Task: estimate the HSEsol result for orthorhombic Ag2SO4 (space group Fddd).
Answer: formation energy from the elements -0.98 eV atom⁻¹
Measurements on Ag2SO4 (Fddd) find a formation enthalpy of -170.5 kcal/mol, or -1.0562 eV/atom (II, 298 K).

Task: estimate the r²SCAN+U result for calcite-type FeBO3.
Answer: formation energy from the elements -2.19 eV atom⁻¹

Q: What does r²SCAN0 give for MgSrF4 (space group P2_1)?
A: The formation energy from the elements is -4.11 eV atom⁻¹.

Task: estimate the B3LYP result for orthorhombic BaBr2.
Answer: formation energy from the elements -2.52 eV atom⁻¹
When it is measured, the formation enthalpy is -753.1 kJ/mol (298 K).

Q: What does BEEF-vdW, with its ensemble's spread give for o-SiP?
A: The formation energy from the elements is -0.17 eV atom⁻¹.
In the lab, SiP (Cmc21) shows a formation enthalpy of -61.9 kJ/mol (298 K).

Task: estimate the RPBE result for CaMn2O4 (space group Pbcm).
Answer: formation energy from the elements -1.99 eV atom⁻¹

Q: What does vdW-DF3-opt2 give for CaGeO3 perovskite (space group Pnma)?
A: The formation energy from the elements is -2.46 eV atom⁻¹.
Experimentally, CaGeO3 (triclinic, P-1) has a formation enthalpy of -2.6642 eV/atom (298 K).

Q: What does PET-OMat (a learned potential that was trained on PBE), at its own relaxed structure and not DFT's give for AuCu3-type Pt3Tm?
A: The formation energy from the elements is -1.07 eV atom⁻¹.
Experimentally, it has a formation enthalpy of -364.4 kJ/mol (powder, direct synthesis calorimetry).

Q: What does r²SCAN+rVV10, corrected for spin-orbit coupling give for filled skutterudite Ru4CeSb12?
A: The formation energy from the elements is -0.40 eV atom⁻¹.

Task: estimate the vdW-DF3-opt2 result for rock salt YbAs.
Answer: formation energy from the elements -1.20 eV atom⁻¹
As measured, it has a formation enthalpy of -61.8 kcal/mol (NaCl structure).

Q: What does r2SCAN give for NdAlO3 (space group R-3c)?
A: The formation energy from the elements is -3.58 eV atom⁻¹.
In experiments on NdAlO3 (R-3c), the formation enthalpy is -1794.1 kJ/mol (perovskite, 298 K).

Q: What does SCAN give for Bi4GeTe7 (space group P-3m1)?
A: The formation energy from the elements is -0.13 eV atom⁻¹.
Measurements on it find a formation enthalpy of -231.7 kJ/mol (298 K, EMF).

Task: estimate the rVV10 result for L12 Al3U.
Answer: formation energy from the elements -0.24 eV atom⁻¹
In experiments on it, the formation enthalpy is -114.3 kJ/mol.

Q: What does r2SCAN give for Na2SO3 (space group P-3)?
A: The formation energy from the elements is -1.82 eV atom⁻¹.
As measured, Na2SO3 (P-3) has a formation enthalpy of -1100.8 kJ/mol (298 K).

Task: estimate the r²SCAN+D4 result for D022 TaAl3 (space group I4/mmm).
Answer: formation energy from the elements -0.37 eV atom⁻¹
As measured, it has a formation enthalpy of -95.3 kJ/mol (298 K, Knudsen effusion mass spectrometry).

Q: What does rev-vdW-DF2 give for CsCl-type GaRh?
A: The formation energy from the elements is -0.64 eV atom⁻¹.
Experimentally, GaRh (Pm-3m) has a formation enthalpy of -146.4 kJ/mol, or -0.7587 eV/atom (powder, high-temperature direct synthesis calorimetry).